Formula, Space group, System, Theory, Volume [Å^3/atom], experiment
AuAgZr6, Pm-3, -, GGA-PBEsol, 20.4, -
CdS, R3m, +1.5% uniaxial strain along [1-100], HSE, 25.7, unstrained CdS (F-43m): volume 24.81 Å³/atom (diffraction)
Sc4Pt2PdNi, R-3m, -, r²SCAN, 17.3, -
TiK2N2, P-3m1, -2.4% biaxial strain in the (0001) plane, rev-vdW-DF2, 17.4, -